Computed values

According to r2SCAN+rVV10, AgIn5Te8 (P-42m) has a calculated energy band gap of 0.70 eV. Measurements on it find a band gap of 1.11 eV (optical).